formula  symmetry  case  functional  remark  result  observed
AlScYN3  P3m1, no. 156  -  DFT-HSE06  -  calculated widest DOS gap near the Fermi level EF 1.274 eV; calculated gap between the highest occupied and lowest unoccupied levels 1.274 eV  -
Zn2MgO3  Imm2, no. 44  Mn_{Zn} center, site fraction 1/10  DFT-PBE  -  calculated widest DOS gap near the Fermi level EF 0.641 eV; calculated gap between the highest occupied and lowest unoccupied levels 0.154 eV  Zn2MgO3 (alloy, P63mc): band gap 3.99 eV (film, optical transmission)
Th3P4-type trihafnium tetranitride  -  neutral N_{i} center, supercell of 28 atoms  HSE03  -  calculated widest DOS gap near the Fermi level EF 1.361 eV; calculated gap between the highest occupied and lowest unoccupied levels 0.000 eV; net μ_spin per cell 0.999 Bohr magnetons; maximum site-projected spin moment 0.269 Bohr magnetons  undoped Hf3N4 (cubic Th3P4 type, I-43d): band gap 1.8 eV (nearly direct; spectroscopy combined with theory, soft X-ray spectroscopy)
6H-SiC  P63mc  -  mBJ  -  calculated widest DOS gap near the Fermi level EF 2.966 eV; calculated gap between the highest occupied and lowest unoccupied levels 2.966 eV  band gap 3.0 eV (6H, 300 K)
NbTaO5  Pm, no. 6  N_{O} center (next to 2 Ta), site fraction 1/20  PBE0@PBE  -  calculated widest DOS gap near the Fermi level EF 2.840 eV; calculated gap between the highest occupied and lowest unoccupied levels 2.840 eV; net μ_spin per cell 1 Bohr magnetons; maximum site-projected spin moment 0.269 Bohr magnetons  -
Hf3SnSe2S6  -  neutral S vacancy (next to 2 Hf and 1 Sn) in a sheet, 36-atom cell  DFT-PBEsol  -  calculated widest DOS gap near the Fermi level EF 0.548 eV; calculated gap between the highest occupied and lowest unoccupied levels 0.548 eV  -
ordered Si0.25Ge0.75  P-4m2, no. 115  -  DFT (LDA)  -  calculated widest DOS gap near the Fermi level EF 0.397 eV; calculated gap between the highest occupied and lowest unoccupied levels 0.397 eV  -
SnSi4C5  Cm  neutral F interstitial, 30-atom cell  DFT-r2SCAN  -  calculated widest DOS gap near the Fermi level EF 1.768 eV; calculated gap between the highest occupied and lowest unoccupied levels 0.000 eV  -
ordered AlP0.75As0.25  Amm2, no. 38  -  PBE+D3  -  calculated widest DOS gap near the Fermi level EF 1.417 eV; calculated gap between the highest occupied and lowest unoccupied levels 1.417 eV  -
NaLiNb2O6  R3  neutral O vacancy (3-fold site), 40-atom cell  DFT-PBE  -  calculated widest DOS gap near the Fermi level EF 2.867 eV; calculated gap between the highest occupied and lowest unoccupied levels 0.107 eV  -
AgLiCl2  I41/amd, no. 141  Ni_{Ag} center, site fraction 1/8  HSEsol  doubtful  calculated widest DOS gap near the Fermi level EF 1.903 eV  -
ordered Ga0.5Al0.5N  P3m1, no. 156  neutral O_{i} center, supercell of 48 atoms  HSE06@PBE  -  calculated widest DOS gap near the Fermi level EF 4.020 eV; calculated gap between the highest occupied and lowest unoccupied levels 4.020 eV  -
Al2AsP  P3m1  neutral Al-on-P antisite (site 1 of 2), 32-atom cell  DFT-PBE  doubtful: the moment doesn't fit the electron count, so bands are partly filled on this k-mesh  calculated widest DOS gap near the Fermi level EF 0.381 eV; calculated gap between the highest occupied and lowest unoccupied levels 0.000 eV  -
cadmium aluminum selenide  I41/amd, no. 141  Hg_{Cd} center, site fraction 1/4  DFT-PBE  -  calculated widest DOS gap near the Fermi level EF 1.137 eV; calculated gap between the highest occupied and lowest unoccupied levels 1.137 eV  undoped CdAl2Se4 (I-4): band gap 3.08 eV (13 K, optical energy gap)
ordered In0.2Al0.8Sb  Cm, no. 8  -  DFT-HSE06  -  calculated widest DOS gap near the Fermi level EF 1.368 eV; calculated gap between the highest occupied and lowest unoccupied levels 1.368 eV  -
GeSiO4  Cmmm  under +1% of biaxial strain in the (001) plane ({001} on the underlying tetragonal axes)  HSE06@PBE  -  calculated widest DOS gap near the Fermi level EF 4.757 eV; calculated gap between the highest occupied and lowest unoccupied levels 4.757 eV  -
Ga6P5As  Pmm2, no. 25  neutral As_{P} center (site 2 of 3), supercell of 24 atoms  MS2  -  calculated widest DOS gap near the Fermi level EF 1.666 eV; calculated gap between the highest occupied and lowest unoccupied levels 1.666 eV  -
Ba4Ti2PtO10  Cmce  neutral H interstitial, 34-atom cell  PBEsol0  -  calculated widest DOS gap near the Fermi level EF 3.098 eV; calculated gap between the highest occupied and lowest unoccupied levels 3.098 eV; net μ_spin per cell 1 Bohr magnetons; maximum site-projected spin moment 0.467 Bohr magnetons  -
RbMnSb  P4/nmm  neutral Rb vacancy, under -1.5% of biaxial strain in the (001) plane (on the ordered crystal's own axes), 24-atom cell  DFT-PBE  -  calculated widest DOS gap near the Fermi level EF 0.612 eV; calculated gap between the highest occupied and lowest unoccupied levels 0.000 eV  -
ordered Sc0.5Al0.5N  P4/mmm, no. 123  Ga_{Sc} center, (001)-oriented, in-plane biaxial strain of +2%, 1 of 8 sites doped  DFT-HSE06  -  calculated widest DOS gap near the Fermi level EF 2.317 eV; calculated gap between the highest occupied and lowest unoccupied levels 2.317 eV  -
BaSrHf2O6  Cmmm  Fe substituting for Hf, 25% Fe  r²SCANh  doubtful  calculated widest DOS gap near the Fermi level EF 1.199 eV  -
zirconium oxide  P42/nmc, no. 137  neutral V_{Zr} center, supercell of 24 atoms  rSCAN  -  calculated widest DOS gap near the Fermi level EF 2.649 eV; calculated gap between the highest occupied and lowest unoccupied levels 1.009 eV  undoped ZrO2 (tetragonal, P42/nmc): band gap 5.8 eV
pre-perovskite lead titanium oxide  I4/m, no. 87  -  DFT-PBE  -  calculated widest DOS gap near the Fermi level EF 2.411 eV; calculated gap between the highest occupied and lowest unoccupied levels 2.411 eV  -
zinc-blende scandium mononitride  -  Mg_{Sc} center, doped with 12.5% magnesium  DFT (LDA)  -  calculated widest DOS gap near the Fermi level EF 2.608 eV; calculated gap between the highest occupied and lowest unoccupied levels 0.000 eV  undoped ScN (Fm-3m): band gap 0.9 eV